Calculated properties

trigonal Y2Mg8CaBa (space group No. 156) | GGA-PBEsol | density 2.775 g/cm³ | mean distance to the nearest neighbour 3.198 Å | lattice constant a 6.169 Å | lattice constant c 9.979 Å | mean distance from Ca to its 16 nearest neighbours 3.634 Å | mean distance from Ba to its 16 nearest neighbours 3.677 Å
KNa3Cu4Mo4N8 (space group I-4m2) | GGA-PBE | density 4.600 g/cm³ | mean distance to the nearest neighbour 2.145 Å | lattice constant a 7.269 Å | lattice constant c 11.72 Å | mean distance from K to its 6 nearest neighbours 2.876 Å | mean distance from Na to its 6 nearest neighbours 2.734 Å
chalcopyrite magnesium silicon arsenide (space group No. 122) | r2SCAN meta-GGA | density 3.593 g/cm³ | mean distance to the nearest neighbour 2.424 Å | lattice constant a 5.911 Å | lattice constant c 10.70 Å | mean distance from Mg to its 4 nearest neighbours 2.614 Å; vs expt.: a = 5.908, c = 10.6 Å
monoclinic TiZrHfY (space group No. 8) | GGA-PBE | density 7.161 g/cm³ | mean distance to the nearest neighbour 3.040 Å | lattice constant a 6.475 Å | lattice constant b 10.15 Å | lattice constant c 6.571 Å | β of the conventional cell 119.2 °
cubic MoTa3 (space group No. 225) | GGA-PBEsol | density 15.62 g/cm³ | mean distance to the nearest neighbour 2.804 Å | lattice constant a 6.476 Å | mean distance from Mo to its 8 nearest neighbours 2.804 Å | mean distance from Ta to its 8 nearest neighbours 2.804 Å
monoclinic Hf2ZnCaO4F4 (space group No. 8) | GGA-PBEsol | density 7.185 g/cm³ | mean distance to the nearest neighbour 2.099 Å | lattice constant a 12.46 Å | lattice constant b 3.618 Å | lattice constant c 6.246 Å | β of the conventional cell 98.51 °
rhombohedral AlSc2InO6 (space group No. 146) | GGA-PBEsol | density 4.948 g/cm³ | mean distance to the nearest neighbour 1.977 Å | lattice constant a 5.218 Å | lattice constant c 13.99 Å | mean distance from Sc to its 6 nearest neighbours 2.118 Å | mean distance from Al to its 6 nearest neighbours 1.942 Å
orthorhombic Ga2InSc2Y2N7 (space group No. 44) | GGA-PBEsol | density 6.213 g/cm³ | mean distance to the nearest neighbour 2.198 Å | lattice constant a 3.199 Å | lattice constant b 4.669 Å | lattice constant c 22.19 Å | mean distance from In to its 6 nearest neighbours 2.322 Å
orthorhombic RhRu3 (space group No. 44) | GGA-PBE | density 12.20 g/cm³ | mean distance to the nearest neighbour 2.653 Å | lattice constant a 2.721 Å | lattice constant b 8.612 Å | lattice constant c 4.717 Å | mean distance from Ru to its 12 nearest neighbours 2.693 Å
triclinic SnSiGeO6 (space group No. 1) | GGA-PBEsol | density 4.042 g/cm³ | mean distance to the nearest neighbour 1.706 Å | lattice constant a 4.893 Å | lattice constant b 5.178 Å | lattice constant c 5.770 Å | mean distance from Si to its 4 nearest neighbours 1.637 Å
monoclinic Al3In2P2As3 (space group No. 8) | GGA-PBE | density 4.039 g/cm³ | mean distance to the nearest neighbour 2.452 Å | lattice constant a 13.62 Å | lattice constant b 4.109 Å | lattice constant c 10.09 Å | β of the conventional cell 119.6 °
Li2SiGeO5 (space group Cc) | DFT-LDA | density 3.107 g/cm³ | mean distance to the nearest neighbour 1.699 Å | lattice constant a 5.806 Å | lattice constant b 14.88 Å | lattice constant c 4.815 Å | β of the conventional cell 90.19 °